{"compound": "Cu2 Sr1", "space_group": "Fd3̄m", "system": "constrained to the SrPt₂ lattice", "method": "optPBE-vdW", "density of states within about 0.2 eV of the Fermi level [states/eV per atom]": 0.608}
{"compound": "Al1 Ga3 P4", "space_group": "R3m", "method": "AM05", "calculated band gap [eV]": 1.53}
{"compound": "C1 Ti6 Zn2", "space_group": "P6̄2m", "method": "DFT-PBEsol", "energy of formation [eV/atom]": -0.25}
{"compound": "Al6 N8 Sn1 Zn1", "space_group": "P4̄2m", "method": "DFT-PBEsol", "volume [Å³/atom]": 11.2}
{"compound": "Pt1 Si2", "space_group": "Fm3̄m", "method": "DFT-PBEsol", "volume [Å³/atom]": 15.9}
{"compound": "Ca4OS3", "space_group": "Pmn21", "system": "+2.4% shear strain between [100] and [010]", "method": "DFT (r2SCAN)", "energy relative to the unstrained cell [meV/atom]": 0.110, "shear stress [GPa]": 0.058}
{"compound": "zinc-blende cadmium telluride", "system": "uniaxial [001] strain of +3%", "method": "DFT (r2SCAN)", "volume [Å³/atom]": 35.5, "measured": "unstrained CdTe (F-43m): volume = 34.01 Å³/atom (diffraction)"}
{"compound": "Ba2TlSbO6", "space_group": "I4/m", "method": "hybrid DFT (HSE06)", "calculated band gap [eV]": 1.62}
{"compound": "Hf2 S4 Se2 Zr1", "space_group": "P3m1", "method": "r2SCAN+D3(BJ)", "lowest optical phonon at the zone centre (negative if imaginary) [cm⁻¹]": 19.19}
{"compound": "As1 Ga1 In3 N2 Sb1", "space_group": "Cm", "method": "DFT (r2SCAN)", "remark": "doubtful: the cell and its end members may not have kept one structure", "energy of mixing from In3GaAs3Sb and In3GaN3Sb in the Cm structure [meV/atom]": -7.376}
{"compound": "Co1 In1 Pd1 Sc1", "space_group": "F4̄3m", "method": "hybrid DFT (HSE06)", "lowest optical phonon at the zone centre (negative if imaginary) [cm⁻¹]": 132.2}
{"compound": "MgNiSi", "space_group": "P4/nmm", "method": "AM05", "calculated band gap [eV]": 0.00}